Simulation summary

When spinel CdGa2O4 (Fd-3m) is calculated with GFN1-xTB (tight binding), the volume is 12.3 Å³/atom.
We ran PBEsol on Hf₂InLiO₆ (Pmm2) (at 6 GPa) and found that its volume is 13.2 Å³/atom.
We ran PET-MAD-S 1.6 (machine-learned potential) on GaLuO₃ (P6₃/mmc) and found that its volume is 11.9 Å³/atom.
When AuCuSn2 (Pnnm) (+3% biaxial strain in the (100) plane) is calculated with PBE+D3(BJ), the volume is 22.0 Å³/atom.
When Ga₇PAs₅Sb (R3m) is calculated with PBEsol, the volume is 23.1 Å³/atom.
We ran PBE on IrCo₃Si₈ (Cmmm) (at 4 GPa) and found that its volume is 13.2 Å³/atom.
When wurtzite InN (P6₃mc) is calculated with PBE, the volume is 16.0 Å³/atom. Experiment gives InN (P63mc) a volume of 15.39 Å³/atom (diffraction).
When SnSSe (C2/m) (-2.25% uniaxial strain along [010]) is calculated with PET-OMat-S+D3(BJ) (machine-learned potential), the volume is 24.0 Å³/atom.
We ran PBEsol on Cd₂Ti (P6₃/mmc) and found that its volume is 19.4 Å³/atom.
We ran PET-MAD-S 1.6 (machine-learned potential) on Sn2CSi (P-4m2) and found that its volume is 21.2 Å³/atom.
We ran PBE+D3(BJ) on WSe₃ (P6/mmm) and found that its volume is 32.0 Å³/atom.
When ZnIn₂Ge (Cmcm) is calculated with PBE (remark: doubtful), the volume is 23.2 Å³/atom.
When Pt₃CoGeSi₃ (Pm) (-1% biaxial strain in the (010) plane) is calculated with vdW-DF-cx, the volume is 14.5 Å³/atom.
We ran PBEsol on zinc blende ZnTe (-1% biaxial strain in the (001) plane) and found that its volume is 27.5 Å³/atom. Measurements on unstrained ZnTe (F-43m) find a volume of 28.22 Å³/atom (diffraction).
We ran PBE on Cu₄PtPdCo₂ (P4mm) (-0.75% biaxial strain in the (001) plane) and found that its volume is 12.7 Å³/atom.
When InSc₂YN₄ (I4/mmm) is calculated with PET-OMAD-S (machine-learned potential), the volume is 12.4 Å³/atom.